Task: estimate the r2SCAN+U result for Zn2V3F13 [R-3m] (remark: the magnetic order is undecided).
Answer: maximum local magnetic moment 1.54 Bohr magnetons, μ_0M_s 0.16 T and lowest energy among non-FM spin configurations, referenced to FM 0.0 meV per magnetic atom

Q: What does DFT (r2SCAN) give for Na2Sr(AsO4)F [I4/mcm]?
A: The magnetic moment is 0.00 μB per atom.

Q: What does DFT (PBE) give for Rb1 Sb1 Se2 [C2/c]?
A: The magnetic moment is 0.00 μB per atom.

Q: What does DFT (r2SCAN) give for Li2Be3GeN4 [C2/m]?
A: The heat of formation is -0.90 eV per atom.

Q: What does r2SCAN+U give for SrFeO3 [R-3m]?
A: The maximum local magnetic moment is 3.61 Bohr magnetons, the μ_0M_s is 0.49 T, the abs((N_↑ − N_↓)/(N_↑ + N_↓)) at E_F is 100 % and the lowest energy among non-FM spin configurations, referenced to FM is -17 meV per magnetic atom.
When SrFeO3 (Pm-3m) is measured, the saturation moment per atom is 0.7 μB (in a saturating field, 4 K, pulsed-field magnetization along [111]). When SrFeO3 (cubic perovskite, Pm-3m) is measured, the ordered moment is 2.96 μB (single crystal, for Fe, 2 K, single-crystal neutron diffraction).

Task: estimate the DFT (r2SCAN) result for hexagonal U3O8.
Answer: density ρ 8.44 g/cm³, energy relative to the most stable decomposition products -2 meV/atom, cohesive energy 6.99 eV per atom and electronic DOS g(E_F) 0.52 per eV per atom
Measurements on U3O8 (Amm2) find a density of 8.38 g/cm³.

Q: What does DFT (r2SCAN) give for G-phase Ti6Ni16Si7?
A: The V/N is 11.7 Å³/atom.

Task: estimate the DFT (PBE) result for Be1 H4 Mn1 O4 [P21].
Answer: maximum local magnetic moment 3.96 Bohr magnetons, μ_0M_s 0.00 T and lowest energy among non-FM spin configurations, referenced to FM -4 meV per magnetic atom

Q: What does DFT (r2SCAN) give for Co3Al2Si2 [Cmmm]?
A: The bulk modulus B_0 is 193 GPa.

Task: estimate the DFT (PBE) result for B1 Li3 O3 [R-3c] (spin polarization neglected).
Answer: V/N 8.2 Å³/atom
Experiment gives B1 Li3 O3 (P21/c) a volume of 8.74 Å³/atom (diffraction).

Task: estimate the DFT (r2SCAN) result for Na2ZnGe [P63/mmc].
Answer: computed band gap E_g 0.00 eV

Task: estimate the DFT (PBE) result for Ca5 Cd1 Cu2 [I4/mcm].
Answer: heat of formation -0.19 eV per atom